| compound | space group | system | functional | remark | result | experimental value |
|---|---|---|---|---|---|---|
| AuAgCo2In2 | No. 156 | - | PET-OMat-S (machine-learned potential) | - | mean atomic volume 16.5 Å³ per atom | - |
| In3Ga4AlAs8 | No. 6 | - | LDA | doubtful: it includes the strain energy of another functional's geometry | ΔEf -0.25 eV atom⁻¹ | - |
| PtCu3Al3 | No. 160 | - | vdW-DF | - | electronic density of states near the Fermi level (within about 0.2 eV) 0.357 states/eV per atom | - |
| Ti3MoCo4 | No. 166 | - | PET-OMat-S (machine-learned potential) | - | lowest zone-center optical phonon frequency (negative if imaginary) 124.3 1/cm | - |
| AlB2-type HfB2 | P6/mmm | - | LDA | - | lowest zone-center optical phonon frequency (negative if imaginary) 457.2 1/cm | - |
| V2Rh3 | No. 139 | - | RPA@r²SCAN | - | ΔEf -0.33 eV atom⁻¹ | - |
| AlB2-type plutonium diboride | - | - | PET-OMat-S (machine-learned potential) | not the ground state | mean atomic volume 11.4 Å³ per atom | volume = 11.57 Å³/atom (diffraction) |
| AgNaZn3O4 | Cm | - | MACE-MPA-0 (machine-learned potential) | - | mean atomic volume 13.5 Å³ per atom | - |
| V4CdO10 | No. 38 | uniaxial strain ε = +0.75% along [001] | r²SCAN | - | maximum first-shell bond length around cadmium 2.214 angstrom; average lateral strain -0.095 % | - |
| PbCdSn2Te4 | No. 139 | - | SevenNet-0 (machine-learned potential) | - | mean atomic volume 32.5 Å³ per atom | - |
| BaAl2O4 | P6322 | -2.4% biaxial strain in the (0001) plane | optPBE-vdW | - | conduction-band effective mass 0.45 m_0 | - |
| USn3 | P4/mmm | +3% biaxial strain in the (110) plane | PBEsol | - | magnetic moment 0.00 Bohr magnetons per atom | - |
| Mn2Pd3Au3 | No. 47 | - | HISS | - | mean atomic volume 16.1 Å³ per atom | - |
| Fe2S3N | No. 6 | - | PBEsol+DMFT | - | largest lasting magnetic moment of any d shell in the paramagnetic regime 0.954 Bohr magnetons; maximum equal-time d-shell moment 1.725 Bohr magnetons; ratio of the quasiparticle effective mass to the band mass 3.219 | - |
| KH | Fm-3m | - | WC | - | Poisson's ratio from the Hill-averaged bulk and shear moduli 0.200; longitudinal wave velocity of the polycrystalline aggregate 4.427 km/s; transverse wave speed cT in a polycrystalline solid 2.712 km/s; Debye temperature from elastic constants 317.2 K | - |
| PdNi2CoIn2 | No. 65 | - | MS0 | doubtful: it includes the strain energy of another functional's geometry | ΔEf -0.04 eV atom⁻¹ | - |
| C5H4Br2OS2 | No. 15 | at 3 GPa | HSE06+D3(BJ) | - | mean atomic volume 12.7 Å³ per atom | C5H4Br2OS2 (C2/c) at ambient pressure: volume = 15.00 Å³/atom (100 K, diffraction) |
| ZrTiVN3 | No. 156 | (0001) biaxial strain, ε = +0.8% | PBEsol | - | mean atomic volume 9.9 Å³ per atom | - |
| Pb2Hg2SnSe5 | No. 160 | - | PET-MAD-S 1.6 (machine-learned potential) | - | mean atomic volume 26.7 Å³ per atom | - |
| MnFe2Al3 | No. 65 | at 8 GPa | WC | - | magnetic moment 0.51 Bohr magnetons per atom | - |
| Sc2AgZn | No. 51 | - | OFR2 | - | electronic density of states near the Fermi level (within about 0.2 eV) 0.749 states/eV per atom | - |
| tetragonal Mo2B | I4/mcm | - | PBEsol | - | mean atomic volume 11.9 Å³ per atom | volume = 12.15 Å³/atom (diffraction) |
| FePd2Se2 | No. 72 | uniaxial strain ε = -1.6% along [010] | r²SCAN | doubtful | strain-induced change in total energy 0.799 meV per atom; uniaxial stress (+ tensile, − compressive) -0.927 GPa | - |
| In7GaSe4S4 | No. 156 | uniaxial strain ε = +0.75% along [0001] | rev-vdW-DF2 | - | hole effective mass mh* harmonically averaged over directions 0.208 m_0; strain-induced change in total energy 0.113 meV per atom; uniaxial stress (+ tensile, − compressive) 0.231 GPa | - |
| NbCr2Se5S | No. 8 | uniaxial strain ε = -0.5% along [010] | r²SCAN+rVV10 | - | magnetic moment 0.58 Bohr magnetons per atom | - |
| Nb2Mo3Se10 | No. 8 | (001) biaxial strain, ε = -2.4% | GFN1-xTB (tight binding) | doubtful: it relaxed to a cell whose proportions differ from the given one's by over 8% | mean atomic volume 18.0 Å³ per atom | - |
| MgY2 | No. 139 | - | r²SCAN | - | c13 30.60 GPa; c33 51.02 GPa; c44 39.04 GPa; Poisson's ratio from the Hill-averaged bulk and shear moduli 0.230; longitudinal wave velocity of the polycrystalline aggregate 4.502 km/s; transverse wave speed cT in a polycrystalline solid 2.667 km/s | - |
| FeCSi | No. 12 | - | r²SCAN | not the ground state | magnetic moment 0.22 Bohr magnetons per atom | - |
| barium nickel niobate | No. 164 | - | r²SCAN | - | max. atomic spin moment ms 1.687 Bohr magnetons | ordered moment = 1.81 μB (for Ni, 2 K, neutron powder diffraction) |
| Y2TeS | No. 166 | - | PBEsol+SOC | - | electronic density of states near the Fermi level (within about 0.2 eV) 0.364 states/eV per atom | - |
| AlGaIn6N6As2 | No. 8 | - | SG4 | - | electronic density of states near the Fermi level (within about 0.4 eV) 0.094 states/eV per atom | - |
| La4VP2Se | P2/m | - | PBEsol | not the ground state | lowest zone-center optical phonon frequency (negative if imaginary) 56.85 1/cm | - |